DFT results

rock-salt AgCl (space group Fm-3m) | r2SCAN | atomic volume 21.3 A^3/atom [observed: volume 21.33 Å³/atom (diffraction)]
NaMnO2 (space group P2/c), neutral O interstitial, 32-atom cell | r2SCAN | total spin moment per cell 0.000 Bohr magnetons | highest spin moment of any atom 3.212 Bohr magnetons
monoclinic ordered NiGe₀.₅Si₀.₅ (100) surface (space group P2₁, monoclinic), 9.2 Å thick layer | r2SCAN | surface energy per unit area 0.58 J/m^2
frohbergite (FeTe₂), (010) facet, 6.3 Å thick layer | RPBE (remark: doubtful) | electronic density of states at the Fermi level N(E_F) 0.674 states/eV per atom